Computed values

formula  symmetry  case  theory  result  experiment
SrBi2O4  C2/m  under biaxial strain of +1.5% in the (100) plane, other dimensions fixed  PBE0+SOC  calculated lowest direct bandgap 4.373 eV  -
RaTiO3  Pm-3m  constrained to the RaHfO3 lattice  hybrid DFT (HSE06)  calculated lowest direct bandgap 2.814 eV  -
Al5P4As  I-4  at 0.5 GPa  hybrid DFT (HSE06)  calculated lowest direct bandgap 2.665 eV  -
Ag3AlGa2O6  C2/m  +1% uniaxial strain along [001]  hybrid DFT (HSE06)  calculated lowest direct bandgap 2.486 eV  -
ZnGa2SnN4  I-42m  constrained to the ZnGa2GeN4 lattice  DFT (LDA)  calculated lowest direct bandgap 1.390 eV  -
LiGaSSe  I212121  -3% biaxial strain in the (010) plane  hybrid DFT (HSE06)  calculated lowest direct bandgap 3.723 eV; strain energy 8.715 meV/atom; ⟨σ∥⟩ (tension positive) -2.228 GPa  -
GeS2  I-42d  (110)-plane biaxial strain: +2.4%  hybrid DFT (HSE06)  calculated lowest direct bandgap 3.822 eV; strain energy 3.927 meV/atom; ⟨σ∥⟩ (tension positive) 1.052 GPa  -
Ca3Ta2O8  R-3m  -  DFT (LDA)  calculated lowest direct bandgap 3.973 eV  -
InAl3As2Sb2  R3m  -3% biaxial strain in the (0001) plane  hybrid DFT (HSE06)  calculated lowest direct bandgap 1.153 eV; strain energy 21.39 meV/atom; ⟨σ∥⟩ (tension positive) -4.322 GPa  -
Sr2ZnTe2F2  P-4m2  -  hybrid DFT (HSE06)  calculated lowest direct bandgap 2.678 eV  -
MgZn2O3  I4/mmm  at 4.5 GPa  DFT (r2SCAN)  calculated lowest direct bandgap 3.644 eV  MgZn2O3 (alloy, P63mc): band gap 3.99 eV (film, optical transmission)
CsRbK2CdAs2  R3m  -  SCAN+rVV10  calculated lowest direct bandgap 0.912 eV  -
RbHSe  P21/m  -  DD-RSH-CAM  calculated lowest direct bandgap 5.070 eV  -
TiOsTe  F-43m  -  DFT-PBEsol  calculated lowest direct bandgap 0.575 eV  -
BaSr2Bi2  P-3m1  constrained to the BaSr2Sb2 lattice  mTASK  calculated lowest direct bandgap 2.872 eV  -
Cd2Zn2SeTe3  P3m1  -  DFT (r2SCAN)  calculated lowest direct bandgap 0.634 eV  -